## C20H12F2N4O4 [C2/c, No. 15], under biaxial strain of +0.5% in the (100) plane
rVV10 results
remark: doubtful
m_e*: 7.98 m₀

## SrRh2Si2 [I4/mmm]
PET-OMat-S (machine-learned potential) results
G_Hill: 61.44 GPa
aggregate Young's modulus Y (VRH): 146.6 GPa
elastic stiffness c11: 190.9 GPa
elastic stiffness c12: 69.80 GPa
elastic stiffness c13: 47.09 GPa
elastic stiffness c33: 80.91 GPa

## Ba5Mg [C2/m, No. 12]
SOGGA results
D(E) averaged from about 0.2 eV below to about 0.2 eV above E_F: 1.500 states/eV per atom

## Co4FeGa5 [P4/mmm, No. 123]
PBEsol results
remark: doubtful: two programs disagree under PBEsol
extinction coefficient k at 589 nm: 2.897
RI at 193 nm: 2.491

## CMoNNb [P3m1, No. 156]
PBEsol results
calculated energy gap: 0.00 eV

## Ag3Ta5 [Cmm2, No. 35]
PET-MAD-S 1.6 (machine-learned potential) results
E_f: 0.16 eV/atom

## Ca2Cl6Pb [P-31m, No. 162]
LDA results
calculated minimum direct band gap: 3.816 eV

## MgPb2S4Zn [Pm, No. 6]
WC results
m_e*: 0.67 m₀

## AgAuPd2W2 [Imma, No. 74], pressure: 8 GPa
PBEsol results
D(E) averaged from about 0.4 eV below to about 0.4 eV above E_F: 0.439 states/eV per atom

## wurtz-stannite AgCd2GaS4, under biaxial strain of -4.5% in the (001) plane
r2SCAN results
a: 7.808 Å
b-axis length: 6.617 Å
unit-cell parameter c: 6.908 Å
ρ: 4.938 g/cm³
average nearest-neighbor distance: 2.347 Å
shortest S–neighbor distance in the first coordination shell: 2.254 Å
observed: AgCd2GaS4 (Pmn21): a = 8.139, b = 6.939, c = 6.601 Å (on the paper's own axes); unstrained AgCd2GaS4 (orthorhombic, Pmn21): density 4.726 g/cm³ (X-ray density)

## MgZnGe [P63/mmc]
HSEsol results
D(E) averaged from about 0.2 eV below to about 0.2 eV above E_F: 0.110 states/eV per atom

## CuO4Re [I4_1cd, No. 110]
r2SCAN results
remark: doubtful
m_e*: 6.01 m₀